Simulation summary

BaZnSbF (P4/nmm), on the lattice of BaZnAsF by PBE -> mean distance to the nearest neighbour 2.651 Å, mean distance from the Sb site to its 4 nearest neighbours 2.699 Å
Ba3Hf2SnO9 (Cmmm), at 10 GPa by PET-OMAD-S (machine-learned potential) -> volume 13.4 Å³ per atom
arsenopyrite-type CoSb₂ by PBEsol -> volume 20.5 Å³ per atom
SnZnO₂ (P4mm) by SevenNet-0+D3(BJ) (machine-learned potential) (remark: without LO-TO splitting) -> top optical phonon 582 cm⁻¹
BaSrTi2O6 (Fm-3m), +4.5% biaxial strain in the (001) plane by PET-OMat-S (machine-learned potential) -> volume 13.5 Å³ per atom
Au (I4/mmm) by EAM (force field) -> volume 17.2 Å³ per atom [experimental value: Au (Fm-3m): volume 16.96 Å³/atom (diffraction)]
IrNi2Cu (I4/mmm) by MACE-MPA-0 (machine-learned potential) -> energy of formation 0.03 eV per atom
La₆ZnGeC₂ (P4/mmm) by SevenNet-l3i5 (machine-learned potential) (remark: without LO-TO splitting) -> top optical phonon 356 cm⁻¹